We ran MACE-MPA-0 (machine-learned potential) on the (11-20) surface of YCuOTe (space group P3m1) (6.0 Å film) and found that its surface energy σ is 0.30 J/m².

When SnSi₂ (space group I4/mmm) is calculated with PBEsol, the average DOS within approximately ±0.2 eV of the Fermi level is 0.476 states/eV per atom.

When a Te-for-Br substitution in PbFCl-type SrFBr (site fraction 1/8) is calculated with r2SCAN, the a-axis length is 4.209 Å, the unit-cell parameter c is 7.724 Å, the mean dopant–neighbour distance over the 9 closest atoms is 3.525 Å and the relative variation of the volume per atom is 3.823 %.

We ran PBEsol on the neutral Si self-interstitial in ordered Si₀.₅Ge₀.₅ (space group Cm) (36-atom simulation cell) and found that its calculated largest energy gap near the Fermi level is 0.337 eV and its calculated energy of the lowest unoccupied state relative to the highest occupied state is 0.000 eV. When Si0.5Ge0.5 (alloy, amorphous) is measured, the optical gap is 1.45 eV (film, hydrogenated a-Si,Ge:H, about 50 at.% Ge, glow discharge, Tauc plot).

When Co3Ni5Ge5Si3 (space group Pm) is calculated with SevenNet-0 (machine-learned potential), the Hill-averaged shear modulus G_H is 37.44 GPa, the VRH-averaged elastic modulus E is 103.7 GPa, the highest Γ-point phonon frequency of the simulation cell is 351.6 1/cm, the ν_VRH is 0.385, the isotropic aggregate V_P is 5.194 km/s and the polycrystalline transverse sound velocity is 2.248 km/s.

When GaSc₄YN₆ (space group P2/m) is calculated with PBEsol, the ΔE_f is -1.66 eV per atom.

When a neutral Ta vacancy in ZrTa4C5 (space group I4/m) (30-atom cell) is calculated with vdW-DF-cx, the average DOS within approximately ±0.4 eV of the Fermi level is 0.255 states/eV per atom.

When Ni₃Co₄VSi₄ (space group Pm) is calculated with PW91, the average DOS within approximately ±0.4 eV of the Fermi level is 0.819 states/eV per atom.

When the (010) NiCoGeSi surface (space group Pmc2₁) (17.5 Å slab) is calculated with r2SCAN, the workfunction is 4.34 eV.

We ran PBE on the (11-20) surface of ZrMoP2 (space group P-6m2) (6.6 Å film) and found that its average DOS within approximately ±0.2 eV of the Fermi level is 0.710 states/eV per atom.

When the (010) surface of AlNbO4 (space group Pbcn) (16.9 Å film) is calculated with r2SCAN, the EA is 3.97 eV.

We ran PBE on NiAl (space group R-3m) and found that its V/N is 12.6 A^3/atom. Measurements on NiAl (Pm-3m) find a volume of 11.96 Å³/atom (diffraction).